Q: What does CHGNet 0.3.0 (machine-learned potential) give for YSc2Al2N5 (R3m) (at 6 GPa)?
A: The atomic volume is 11 A^3/atom.

Q: What does DFT-PBEsol give for orthorhombic Al<sub>3</sub>PAs<sub>2</sub> (Imm2) (-1.5% uniaxial strain parallel to [010])?
A: The lowest optical phonon frequency at Γ (imaginary shown as negative) is 90.58 1/cm, the mean electronic dielectric constant ε<sub>∞</sub> is 9.106 and the long-wavelength index of refraction (isotropic average) is 3.018.

Task: estimate the DFT-PBE result for tetragonal Ca<sub>2</sub>Mn<sub>2</sub>N (P4/mmm) (under biaxial strain of +0.5% in the (001) plane).
Answer: (001) out-of-plane strain -0.144 %

Q: What does DFT-r2SCAN give for orthorhombic Ba<sub>2</sub>ScTaO<sub>6</sub> (Pmm2) (-3% uniaxial strain parallel to [100])?
A: The atomic volume is 14 A^3/atom.

Q: What does DFT-PBEsol give for monoclinic Ge<sub>2</sub>BiSb<sub>3</sub>Te<sub>8</sub> (Cm) (P = 1 GPa)?
A: The calculated band gap E<sub>g</sub> is 0.0 eV.

Task: estimate the DFT-PBEsol result for high quartz (silica) (under biaxial strain of -3% in the (10-10) plane).
Answer: calculated smallest valence-to-conduction band gap at the same k-point 5.783 eV
Measurements on unstrained SiO2 (P42/mnm) find an optical gap of 8.75 eV (single crystal, 290 K, optical absorption threshold).

Task: estimate the DFT-PBE result for rorisite (CaFCl) (P4/nmm) ((100) plane strained biaxially by +3.6%, remaining dimensions unchanged).
Answer: average nearest-neighbor distance 2.584 Å, min. F–1NN distance 2.357 Å and d<sub>max</sub> from F to its first coordination shell 2.432 Å

Q: What does DFT-PBEsol give for Fe3Co3Pb2C2 (P-4m2)?
A: The E<sub>form</sub> is 0.2 eV/atom.

Q: What does CHGNet 0.3.0 (machine-learned potential) give for Ti2MnFe (P4/mmm)?
A: The atomic volume is 13 A^3/atom.

Q: What does DFT-PBE give for cubic Fe<sub>5</sub>Ag<sub>5</sub>C<sub>2</sub> (F-43m)?
A: The atomic volume is 13 A^3/atom.

Task: estimate the DFT-PBE result for monoclinic Ge<sub>3</sub>Si<sub>3</sub>N<sub>8</sub> (Pm) (under biaxial strain of -0.75% in the (100) plane).
Answer: E<sub>strain</sub> 1.578 meV per atom and mean in-plane stress (negative in compression) -2.837 GPa

Q: What does DFT-PBE give for CaCu5-type YCo<sub>5</sub> ((10-10) plane strained biaxially by -1.5%, remaining dimensions unchanged)?
A: The net spin moment is 1.2 μ_B/atom.
In the lab, unstrained YCo5 (CaCu5 type, P6/mmm) shows a saturation moment per atom of 1.37 μB (1.4 K).

Q: What does DFT-PBE give for Co2FeAl (Fm-3m) (+0.5% uniaxial strain along [001])?
A: The atomic volume is 12 A^3/atom.

Q: What does DFT (LDA) give for orthorhombic Cd<sub>2</sub>ZnSeTe<sub>2</sub> (Imm2) (shear strain of +6.75% between the [010] and [001] directions)?
A: The average nearest-neighbor distance is 2.607 Å, the min. Cd–1NN distance is 2.622 Å and the d<sub>max</sub> from Cd to its first coordination shell is 2.771 Å.

Task: estimate the SevenNet-l3i5 (machine-learned potential) result for LaCr2B6 (Immm).
Answer: E<sub>form</sub> -0.6 eV/atom

Task: estimate the DFT-PBEsol result for trigonal MgZnAsCl (P3m1) (remark: doubtful: the cell's symmetry or starting geometry may have kept it from a lower structure).
Answer: atomic volume 25 A^3/atom